Within HSE06, Co$_2$GeS$_4$ (I$\bar{4}$2m) (remark: doubtful: it relaxed to a cell whose proportions differ from the given one's by over 8%) is found to have a formation energy per atom of -0.70 eV atom⁻¹.
Sc3RhNi2 (P4/mmm) was studied in SevenNet-l3i5 (machine-learned potential), where its formation energy per atom equals -0.70 eV atom⁻¹.
Within PBEsol, GdKPo$_2$ (P6$_3$/mmc) is found to have a formation energy per atom of -1.13 eV atom⁻¹.
NaMgTlF4 (I4mm) was studied in mBEEF, where its formation energy per atom equals -2.97 eV atom⁻¹.
Pt$_6$TiZn (P4/mmm) was studied in PBEsol, where its formation energy per atom equals -0.67 eV atom⁻¹.
Within HSE06, Ag$_2$BaGeSSe$_3$ (P1) is found to have a formation energy per atom of -0.86 eV atom⁻¹.
Within r2SCAN+rVV10, Li2SiF6 (P-31m) is found to have a formation energy per atom of -3.40 eV atom⁻¹. In experiments on Li2SiF6 (P321), the formation enthalpy is -2880 kJ/mol (298.15 K).
B2 PtAl (Pm-3m) was studied in PET-OMAD-S (machine-learned potential), where its formation energy per atom equals -0.93 eV atom⁻¹. When PtAl (P213) is measured, the formation enthalpy is -199.9 kJ/mol (quoted from the de Boer and Pretorius compilations).